Calculated properties

SevenNet-0 (machine-learned potential) gives HfMn2O6 [P-31m] (remark: not the ground state) a frequency of the lowest Γ-point optical mode (negative values denote imaginary frequencies) of 137.3 cm-1.
r2SCAN gives La2Ag3AuSi4 [C222] (at 3 GPa) a maximum distance from Au to its first-shell neighbors of 2.574 Å and a ΔV/V0 of -2.697 %.
Experimentally, unstrained W0.5Mo0.5S2 (alloy, 2H, P63/mmc) has a smallest direct gap of 1.94 eV (80 K, reflectance spectroscopy). HSE06+D3(BJ) gives hexagonal ordered W0.5Mo0.5S2 [P-6m2] (-3% uniaxial strain along [11-20], other dimensions held) a theoretical lowest direct band-gap energy E_dir of 2.137 eV.
r2SCAN gives BaSr3O4 [Pm-3m] a V/N of 18.3 Å³/atom.
HSE06 predicts that tetragonal YIn2Ga2 intermetallic [I4/mmm] has a frequency of the lowest Γ-point optical mode (negative values denote imaginary frequencies) of -50.83 cm-1.
HSE06 predicts that NbS [P-6m2] has a D(E) averaged from about 0.4 eV below to about 0.4 eV above EF of 0.505 states/eV per atom.
PET-OMat-S (machine-learned potential) predicts that hexagonal RuCo5 intermetallic [P-62m] (remark: without LO-TO splitting) has a highest Γ-point phonon frequency of 263 cm-1.
r2SCAN predicts that Mo3CP2 [R32] has a ΔEf of -0.35 eV per atom.
GW (G₀W₀@r²SCAN) predicts that cubic PtGeS [P213] has a theoretical band gap of 1.66 eV.
r²SCAN+D3(BJ) predicts that C2H3AgClN [P21/m] (remark: doubtful) has a maximum distance from Cl to its first-shell neighbors of 2.698 Å.
PBEsol gives orthorhombic Al6P5As [C222] an aggregate compressional wave velocity VP of 7.441 km/s, a polycrystalline transverse sound velocity of 4.138 km/s and a θD from elastic constants of 498.0 K.
r2SCAN predicts that orthorhombic Ge3SeTe2 [Immm] has a ΔEf of -0.03 eV per atom.
r2SCAN gives MgZn3S2Te2 [C2] (-1.6% uniaxial strain along [100]) a frequency of the lowest Γ-point optical mode (negative values denote imaginary frequencies) of 69.48 cm-1.
PBEsol predicts that rhombohedral scandium indium sulfide ScIn3S6 [R3] has a hole effective mass mh* harmonically averaged over directions of 0.891 m₀, a G_VRH of 26.78 GPa, a VRH Young's modulus of 72.48 GPa, a second-order elastic constant C11 of 127.1 GPa and a second-order elastic constant C12 of 71.97 GPa.
PBEsol gives trigonal Mg2Y2LuIn intermetallic [P-3m1] (-0.75% biaxial strain in the (0001) plane) a frequency of the lowest Γ-point optical mode (negative values denote imaginary frequencies) of 76.76 cm-1.
PBEsol predicts that RaAlO6I [P312] has a hole effective mass mh* harmonically averaged over directions of 2.235 m₀, a G_VRH of 45.88 GPa, a VRH Young's modulus of 118.9 GPa, a second-order elastic constant C11 of 199.1 GPa and a second-order elastic constant C12 of 80.83 GPa.
r2SCAN predicts that monoclinic WO3 (tungstic oxide) [P21/c] (+2.4% shear strain between [001] and [010]) has an energy difference ΔE with respect to the unstrained lattice of 1.273 meV/atom and a τ_shear of 1.226 GPa.
TM gives tetragonal Sr2ZnTe2F2 [P-4m2] (+1.2% biaxial strain in the (100) plane) a V/N of 23.9 Å³/atom.
PBEsol+DMFT predicts that cubic Ta3Ni intermetallic [Pm-3n] has a maximum dynamically screened moment of a d shell in the paramagnetic state of 0.056 μB, a largest unscreened (instantaneous) d-shell local moment of 1.092 μB and a quasiparticle mass enhancement of 1.074.
r²SCAN+SOC gives trigonal YScCu2Ga2 intermetallic [P-3m1] (at 3 GPa) a V/N of 17.2 Å³/atom.
LDA predicts that tetragonal gold titanium arsenide AuTi2As3 [P-4m2] has a V/N of 16.6 Å³/atom.
HSE06 predicts that trigonal ScGa3N3As [P3m1] has a D(E) averaged from about 0.2 eV below to about 0.2 eV above EF of 0.049 states/eV per atom.
HSE03 predicts that tetragonal Sc3NiCu2 intermetallic [P4/mmm] (on the lattice of Sc3NiZn2) has a D(E) averaged from about 0.2 eV below to about 0.2 eV above EF of 0.677 states/eV per atom.
r2SCAN predicts that antiperovskite Mg3NAs [Pm-3m] (at 2.5 GPa) has a V/N of 14.4 Å³/atom.